Calculated properties

With DFT (PBE), we obtain for TiSiC$_2$ (space group #160) a computed E$_g$ of 0.00 eV.

With DFT-LDA, we obtain for NaInO$_2$ (space group #166) a computed E$_g$ of 0.80 eV. As measured, NaInO2 (rhombohedral delafossite, R-3m) has a band gap of 3.9 eV (powder, diffuse reflectance spectroscopy).